{"formula": "C16H6S6", "sg": "C2/c", "xc": "DD-r2SCANH", "theoretical energy band gap [eV]": 2.66}
{"formula": "intermetallic MnCo2Pb", "sg": "Fm-3m", "case": "uniaxial [001] strain of +1.5%, laterally clamped", "xc": "DFT (LDA)", "theoretical energy band gap [eV]": 0.00}
{"formula": "iridium nickel silicide (IrNi2Si4)", "sg": "R-3m", "xc": "DFT (LDA)", "theoretical energy band gap [eV]": 0.00}
{"formula": "C10H16N2O2", "sg": "P-1", "case": "at 1 GPa", "xc": "DD-RSH-CAM", "theoretical energy band gap [eV]": 6.00}
{"formula": "hafnium silicide (Hf3Si2)", "sg": "P4/mbm", "xc": "DFT-HSE06", "theoretical energy band gap [eV]": 0.00}
{"formula": "C8H22N2O20", "sg": "P-1", "case": "under 3 GPa", "observed": "C8H22N2O20 (P-1) at ambient pressure: optical gap 4.01 eV", "xc": "DSH", "theoretical energy band gap [eV]": 7.37}
{"formula": "MgSbAlTe4", "sg": "I-4", "xc": "DFT-HSE06", "theoretical energy band gap [eV]": 0.59}
{"formula": "Pt4 S3 Se7 Sn1", "sg": "P3m1", "xc": "HSE06+D3(BJ)", "theoretical energy band gap [eV]": 0.54}
{"formula": "VTa3C3Si", "sg": "R3m", "xc": "DFT-HSE06", "theoretical energy band gap [eV]": 0.00}
{"formula": "C46H26Br6N8O12", "sg": "P-1", "case": "under 1.5 GPa", "xc": "r2SCAN+D3(BJ)", "theoretical energy band gap [eV]": 1.46}
{"formula": "C8H12Cl4N4O2V2", "sg": "P-1", "case": "under 1 GPa", "xc": "SCAN+rVV10", "theoretical energy band gap [eV]": 2.19}
{"formula": "barium calcium fluoride (Ba2CaF6)", "sg": "I4/mmm", "xc": "HSEsol", "theoretical energy band gap [eV]": 8.19}
{"formula": "SrCuSeF", "sg": "P4/nmm", "case": "+1.5% biaxial strain in the (001) plane", "observed": "SrCuSeF (P4/nmm): band gap 2.8 eV (film, UV-vis-NIR optical transmission)", "xc": "DFT (LDA)", "theoretical energy band gap [eV]": 1.01}
{"formula": "iridium indium bismuth oxide (IrIn2BiO8)", "sg": "Cmmm", "xc": "DFT-HSE06", "theoretical energy band gap [eV]": 1.39}
{"formula": "rubidium magnesium manganese fluoride (Rb2MgMnF6)", "sg": "P4/mmm", "case": "biaxially strained by +1.5% in the (001) plane", "xc": "rSCAN", "remark": "not the ground state", "theoretical energy band gap [eV]": 3.41}
{"formula": "MgCdS2", "sg": "Pmc21", "xc": "DD-RSH-CAM", "theoretical energy band gap [eV]": 3.87}
{"formula": "C12H10CuN12", "sg": "P-1", "case": "under biaxial strain of +1.5% in the (001) plane, other dimensions fixed", "xc": "PBEsol+DMFT", "theoretical energy band gap [eV]": 2.22}
{"formula": "C2H6Cl2SO", "sg": "P21", "xc": "PBEsol+D3", "theoretical energy band gap [eV]": 2.48}
{"formula": "ordered Zr0.5Ti0.5TaN2", "sg": "Pmm2", "case": "biaxially strained by +2% in the (001) plane", "xc": "DFT (LDA)", "theoretical energy band gap [eV]": 0.00}
{"formula": "Ca2Rh", "sg": "Pnma", "xc": "HISS", "theoretical energy band gap [eV]": 0.00}
{"formula": "C7H3ClN2O2", "sg": "P-1", "case": "biaxially strained by +2.25% in the (001) plane", "xc": "r2SCAN+rVV10", "theoretical energy band gap [eV]": 2.80}
{"formula": "intermetallic Fe4Pt3Pd", "sg": "Pmmm", "xc": "v2-sregTM", "theoretical energy band gap [eV]": 0.00}
{"formula": "CdSn2Zn3O6", "sg": "P4mm", "xc": "DFT (LDA)", "theoretical energy band gap [eV]": 0.00}
{"formula": "Br5 C2 F6 Se1 Ta1", "sg": "Cmc21", "xc": "HSE06+D3(BJ)", "theoretical energy band gap [eV]": 3.17}